Simulation summary

formula, symmetry, system, theory, remark, result, measured
rhombohedral ordered Ge₀.₄Si₀.₆, R3m, -, r2SCAN, -, formation energy from the elements 0.01 eV atom⁻¹, -
monoclinic CdVI₄, C2/m, -, PBEsol+DMFT, -, max. long-lived d moment (PM state) 3.027 Bohr magnetons; maximum instantaneous local moment of a d shell 3.122 Bohr magnetons, -
triclinic CdCu₂GeSeS₃, P1, -, PBEsol, -, cell volume per atom 20.2 Å³/atom, -
Ta2Ru2PtCo3, C2/m, -, PBEsol, -, density of electronic states g(E) within roughly 0.2 eV on either side of the Fermi level 0.975 states/eV per atom; Voigt–Reuss–Hill shear modulus 153.4 GPa; Young's modulus (Voigt–Reuss–Hill average) 390.6 GPa; Poisson's ratio (Voigt–Reuss–Hill average) 0.273; longitudinal wave velocity of the polycrystalline aggregate 5.789 km s⁻¹; S-wave velocity of the polycrystalline material 3.235 km s⁻¹, -
tetragonal Zn₂MgBeTe₄, P4̄2m, -, r2SCAN, -, a-axis length 6.124 Å; c-axis length 6.026 Å; D_calc 4.956 g/cm3; mean distance to the closest neighbouring atom 2.568 Å, -
monoclinic Ba₄PI₅, C2/m, -, PBEsol, -, formation energy from the elements -1.80 eV atom⁻¹, -
In2Al3P3As2, R3m, -, HSE06, -, computed minimum vertical band gap 1.833 eV, -
orthorhombic MoV₂O₈, Cmm2, -1% uniaxial strain parallel to [100], MACE-MPA-0 (machine-learned potential), -, cell volume per atom 14.1 Å³/atom, unstrained MoV2O8 (Cmm2): volume = 13.18 Å³/atom (diffraction)
CaInAlCl6, P312, -, HSE06, -, cell volume per atom 30.1 Å³/atom, -
LT-PtTiGe, -, P = 5 GPa, HSE06, -, cell volume per atom 16.9 Å³/atom, -
BaZrN2, I-42d, -, PBEsol, -, hole eff. mass (directional harmonic avg.) 0.896 mₑ; Voigt–Reuss–Hill shear modulus 27.83 GPa; Young's modulus (Voigt–Reuss–Hill average) 75.32 GPa; elastic stiffness coefficient c11 182.3 GPa; elastic stiffness coefficient c12 66.92 GPa, -
tetragonal AlB₃N₄, P4̄m2, +3.6% equibiaxial strain in (001), HSE06, -, computed E_g 4.39 eV, -
trigonal Zr₃S₅Te, P3m1, -, BEEF-vdW, -, density of electronic states g(E) within roughly 0.2 eV on either side of the Fermi level 0.244 states/eV per atom, -
ScInN2, Pmmn, -, TPSS, -, formation energy from the elements -0.87 eV atom⁻¹, -
rhombohedral Rb₂CsSbF₆, R3, -, PBEsol, doubtful, hole eff. mass (directional harmonic avg.) 4.183 mₑ, -
rhombohedral MgBe₃SeTe₃, R3m, -, RS-DDH, -, computed E_g 2.43 eV, -